Computed values

Task: estimate the r2SCAN+rVV10 result for Sn3Sb4 in R-3m.
Answer: atomic volume 29.2 Å3/atom

Task: estimate the r2SCAN+rVV10 result for Sc5Se4Si in I4/m, no. 87.
Answer: atomic volume 20.3 Å3/atom

Q: What does r2SCAN+U give for Ba16CuF48V7 in P-1, no. 2?
A: The atomic volume is 17.2 Å3/atom.

Q: What does HSEsol give for Cu16InPSe24Sn8Te7Zn7 in Cm, no. 8?
A: The atomic volume is 24.0 Å3/atom.

Q: What does DFT-r2SCAN give for Ni2OsTa in P4/mmm, no. 123?
A: The atomic volume is 13.1 Å3/atom.

Q: What does r2SCAN+rVV10 give for GaSiTe in R-3m?
A: The atomic volume is 26.6 Å3/atom.

Q: What does r2SCAN+U give for Cr3MnO6 in P2_1, no. 4?
A: The atomic volume is 9.8 Å3/atom.

Task: estimate the DFT-r2SCAN result for Li2MgZnP2 in I-42d.
Answer: atomic volume 16.7 Å3/atom

Q: What does DFT-r2SCAN give for Au4Pd5Sn in P-4m2, no. 115?
A: The atomic volume is 16.4 Å3/atom.

Task: estimate the r2SCAN+rVV10 result for X1-lutetium monosilicate.
Answer: atomic volume 12.0 Å3/atom
As measured, it has a volume of 12.04 Å³/atom (diffraction).

Task: estimate the DFT-HSE06 result for AgF6GeRb in F-43m, no. 216.
Answer: atomic volume 17.6 Å3/atom

Q: What does r2SCAN+rVV10 give for As3Li3Ni2Zn in Amm2, no. 38?
A: The atomic volume is 14.3 Å3/atom.